Calculated properties

- orthorhombic NiNb$_{2}$O$_{6}$ (nickel niobate) in Cmmm, #65: DFT (PBEsol) (remark: not the ground state) volume 11.1 Å³ per atom; vs lab value: NiNb2O6 (Pbcn): volume = 11.16 Å³/atom (diffraction)
- trigonal ordered Mg$_{0.25}$Cd$_{0.75}$Se$_{0.25}$Te$_{0.75}$ in P3m1, #156, -1.2% equibiaxial strain in (0001): DFT-LDA volume 30.8 Å³ per atom
- monoclinic C$_{6}$H$_{8}$N$_{8}$O$_{8}$ in C2/m, #12: r2SCAN+D3(BJ) volume 9.3 Å³ per atom; vs lab value: volume = 9.69 Å³/atom (294 K, diffraction)
- orthorhombic ZrNb$_{3}$Si$_{2}$ in Fmm2, #42: DFT (r2SCAN) volume 16.9 Å³ per atom
- trigonal Ga$_{4}$AlBP$_{6}$ in P3m1, #156: DFT (PBEsol) volume 18.7 Å³ per atom
- Ca2TaIr4Si3 in P-4m2: DFT (r2SCAN) volume 17.5 Å³ per atom
- In4PAs2Sb in P-4m2: DFT (PBEsol) volume 29.0 Å³ per atom
- tetragonal Bi$_{4}$Ti$_{3}$O$_{12}$ (bismuth titanate) in I4/mmm, #139, P = 5 GPa: DFT (PBEsol) volume 12.0 Å³ per atom; vs lab value: Bi4Ti3O12 (Fmmm) at ambient pressure: volume = 12.97 Å³/atom (diffraction)
- monoclinic LuSc$_{5}$SiSe$_{3}$S$_{2}$ in Cm, #8: PET-OMat-S (machine-learned potential) volume 20.1 Å³ per atom
- orthorhombic Bi$_{3}$Sb$_{2}$Se in Immm, #71: r2SCAN+SOC volume 31.4 Å³ per atom
- Zr2CoNiBi2 in P-4m2: DFT (PBEsol) volume 19.5 Å³ per atom
- Hf2PtNiSi4 in Pm: AM05 volume 14.5 Å³ per atom
- tetragonal ZrTiSi in I4/mmm, #139: TM volume 17.3 Å³ per atom
- triclinic C$_{6}$H$_{4}$F$_{8}$N$_{2}$O$_{6}$ in P$\bar{1}$, #2: HSE06+D3 volume 10.8 Å³ per atom; vs lab value: volume = 11.69 Å³/atom (293 K, diffraction)
- Pb3ZnSSe3 in Cm: HISS volume 28.3 Å³ per atom
- montroydite (mercury(II) oxide), uniaxial [100] strain of -1.5%: r2SCAN+D3(BJ) volume 16.2 Å³ per atom; vs lab value: unstrained HgO (Pnma): volume = 16.07 Å³/atom (diffraction)
- tetragonal CaAg$_{6}$Ge$_{2}$ in P4/mmm, #123, +2% equibiaxial strain in (001): DFT (PBEsol) volume 18.8 Å³ per atom
- InAl3P4 in P-4m2: DFT (PBEsol) volume 21.6 Å³ per atom
- orthorhombic FePt$_{2}$Co in Pmmm, #47: DFT (PBEsol) volume 13.2 Å³ per atom
- tetragonal Fe$_{2}$CoNi in I4/mmm, #139: DFT (PBEsol) volume 10.8 Å³ per atom
- trigonal CsSnSbBr$_{6}$ in P312, #149: SCAN volume 43.4 Å³ per atom
- monoclinic C$_{2}$CuN$_{2}$Se$_{2}$ in C2/m, #12: r2SCAN+D3(BJ) volume 17.7 Å³ per atom
- monoclinic HfSnS$_{4}$ in C2/m, #12, -3% equibiaxial strain in (100): rev-vdW-DF2 volume 21.9 Å³ per atom
- ZnRhSi2 in P4/nmm, +1.5% uniaxial strain along [010]: DFT-LDA volume 14.1 Å³ per atom